Calculated properties

When a 2D form of tantalum disulphide (+0.75% biaxial strain in its plane) is calculated with PBEsol (remark: without LO-TO splitting), the highest Γ-point phonon frequency is 391 cm-1.
We ran LDA on H3KMn (#221) (remark: without LO-TO splitting) and found that its highest Γ-point phonon frequency is 1184 cm-1.
As measured, CoSi (P213) has a highest zone-centre phonon of 420 cm⁻¹ (single crystal, infrared reflectivity). When B20 cobalt monosilicide is calculated with GFN1-xTB (tight binding) (remark: without LO-TO splitting), the highest Γ-point phonon frequency is 412 cm-1.
When AlNbO4 (P-4m2) is calculated with PBE (remark: doubtful; without LO-TO splitting), the highest Γ-point phonon frequency is 696 cm-1.
When AlGaInN3 (#8) is calculated with PBEsol (remark: without LO-TO splitting), the highest Γ-point phonon frequency is 690 cm-1.
When AgAlLi2 (#225) is calculated with PBEsol (remark: without LO-TO splitting), the highest Γ-point phonon frequency is 409 cm-1.
We ran SevenNet-l3i5 (machine-learned potential) on Cu2GaAlO4 (P-3m1) (remark: without LO-TO splitting) and found that its highest Γ-point phonon frequency is 760 cm-1.
When FeNi3Pt3Ti (#115) is calculated with EAM (force field) (remark: without LO-TO splitting), the highest Γ-point phonon frequency is 275 cm-1.